DFT results

We ran DFT-HSE06 on NaTh2As3 (Immm) and found that its theoretical energy gap is 0.58 eV.
When D03 Mg<sub>3</sub>Y (Fm-3m, no. 225) is calculated with DFT-r2SCAN, the theoretical energy gap is 0.00 eV.
When orthorhombic Ti<sub>2</sub>HoNaO<sub>6</sub> (Pbcm, no. 57) is calculated with DFT-HSE06 (remark: 4f levels left out), the theoretical energy gap is 4.49 eV.
When hexagonal Ba<sub>3</sub>N (P6<sub>3</sub>/mcm, no. 193) is calculated with DFT (LDA), the theoretical energy gap is 0.00 eV. As measured, it has a band gap of 0 eV (metallic, no gap).